PBE+D3 run on CdCl2 (space group P-3m1) (remark: doubtful: it includes the strain energy of another functional's geometry) finished: total energy with respect to the R-3m structure = -0.48 meV atom⁻¹
PBE run on TiLi2F6 (space group P4_2/mnm), -1.5% [100] uniaxial strain finished: V/N = 11.1 A^3/atom; vs observed: unstrained TiLi2F6 (P42/mnm): volume = 10.64 Å³/atom (diffraction)
WC run on cubic TiLaO3, +1.2% biaxial strain parallel to (001) finished: mean density of states in a window of roughly ±0.2 eV centred on E_F = 0.403 states/eV per atom, E(ε) − E(0) = 4.004 meV atom⁻¹, average in-plane stress (tensile positive) = 4.446 GPa
AM05 run on Mn2SbCl (space group P3m1), lattice parameters set to Mn2AsCl values finished: total magnetic moment per atom = 1.87 μB/atom
PBE+U run on MnCuSe2O6 (space group P2_1/c) finished: V/N = 12.6 A^3/atom
PET-OMAD-S (machine-learned potential) run on Li8S3O (space group Pm-3m) finished: V/N = 13.1 A^3/atom
r2SCAN run on GdBa (space group Pm-3m) (remark: doubtful) finished: mean density of states in a window of roughly ±0.2 eV centred on E_F = 1.126 states/eV per atom, spin polarization near the Fermi level = 10.49 %
WC run on HgZn5Te6 (space group Cm) (remark: doubtful: it includes the strain energy of another functional's geometry) finished: formation energy per atom = -0.36 eV per atom
PET-OMat-S (machine-learned potential) run on Rh2ThSi2 (space group I4/mmm), +2.4% biaxial strain parallel to (100) (remark: without LO-TO splitting) finished: highest Γ-point phonon frequency = 347 cm^-1
PBEsol run on Zn4S3O (space group Cm) finished: a-axis lattice constant = 13.46 Å, unit-cell parameter b = 3.666 Å, length of lattice vector c = 6.291 Å, density ρ = 4.515 g cm⁻³, avg. NN distance r_NN = 2.150 Å, β angle of the conventional unit cell = 117.7 °
PBE run on NbLiO2 (space group P3m1) finished: V/N = 10.2 A^3/atom; vs observed: NbLiO2 (P63/mmc): volume = 9.66 Å³/atom (diffraction)
PET-OMat-S (machine-learned potential) run on LiPSe2 (space group P4/mmm) finished: Debye temperature from elastic constants = 320.1 K
GLLB-SC run on Zn3CdS2Se2 (space group P3m1), -3.6% biaxial strain parallel to (0001) finished: calculated lowest direct bandgap = 1.332 eV
PBEsol run on MoWTaP3 (space group R3) finished: a-axis lattice constant = 5.607 Å, length of lattice vector c = 9.667 Å, density ρ = 10.48 g cm⁻³, avg. NN distance r_NN = 2.460 Å
SevenNet-l3i5 (machine-learned potential) run on ordered Sn0.0625Ge0.0625Si0.875 (space group P-4m2) finished: isotropic shear modulus μ (Hill approximation) = 42.86 GPa, E_VRH = 109.5 GPa, C11 = 142.4 GPa, C12 = 43.08 GPa, C13 = 59.47 GPa, C33 = 128.3 GPa
LDA run on V2Te2P, sheet finished: mean density of states in a window of roughly ±0.2 eV centred on E_F = 0.658 states/eV per atom
PBE+U run on MoCr6O12 (space group R-3) finished: a-axis lattice constant = 9.143 Å, length of lattice vector c = 8.284 Å
PBE run on α-cristobalite-like CO2 (space group P4_12_12) finished: calculated E_gap = 6.64 eV
LDA run on In8Zr (space group I4/mmm) finished: mean density of states in a window of roughly ±0.2 eV centred on E_F = 0.732 states/eV per atom
PBE run on ZnNa2 (space group I4/mcm), lattice parameters set to Na2Au values finished: avg. NN distance r_NN = 3.012 Å, average of the 10 shortest interatomic distances from the Zn site = 3.048 Å
PBE run on WTaB2 (space group R-3m) finished: mean density of states in a window of roughly ±0.2 eV centred on E_F = 0.349 states/eV per atom, average Fermi velocity = 5.095 10⁵ m/s
PET-MAD-S 1.6+D3(BJ) (machine-learned potential) run on orthorhombic SiS2, -1.5% [010] uniaxial strain finished: E(ε) − E(0) = 0.123 meV atom⁻¹, σ (uniaxial, tension positive) = -0.090 GPa
HSE06@PBE run on Zr2GeSiO8 (space group I-4), +1% biaxial strain in the (100) plane finished: calculated lowest direct bandgap = 6.158 eV
PBE run on Cu2OSe (space group P-4m2), +1.6% biaxial strain parallel to (001) finished: lattice strain perpendicular to the (001) planes = -1.305 %
GFN1-xTB (tight binding) run on Ga5P3AsSb (space group Cm) finished: min. optical phonon freq. at Γ (imag. as negative) = 28.48 cm^-1
Tersoff (force field) run on 4H-SiC, +1% biaxial strain parallel to (10-10) finished: V/N = 10.3 A^3/atom; vs observed: unstrained SiC (R3m): volume = 10.33 Å³/atom (diffraction)
PBEsol run on Ni4Bi3Sb (space group P-3m1), P-3m1 order with 25% unlike pairs finished: V/N = 18.4 A^3/atom
PBE run on Ti3ZrHfN5 (space group Imm2) finished: V/N = 10.6 A^3/atom
r2SCAN run on WCoSr2O6 (space group P2_1/c) finished: largest local spin magnetic moment μ_spin = 2.710 μ_B; vs observed: ordered moment = 2.35 μB (powder, for Co, 4 K, neutron diffraction)
r2SCAN run on RuNbPb2O6 (space group P4/mmm) finished: mean density of states in a window of roughly ±0.2 eV centred on E_F = 0.213 states/eV per atom, spin polarization near the Fermi level = -86.09 %, largest local spin magnetic moment μ_spin = 0.653 μ_B
PET-OMat-S (machine-learned potential) run on PbSnTe2 (space group Pmma), +1% biaxial strain in the (001) plane finished: E(ε) − E(0) = 1.102 meV atom⁻¹, average in-plane stress (tensile positive) = 0.514 GPa
PBE run on Mn2SrBaO6 (space group P-6m2) (remark: not the ground state) finished: V/N = 13.5 A^3/atom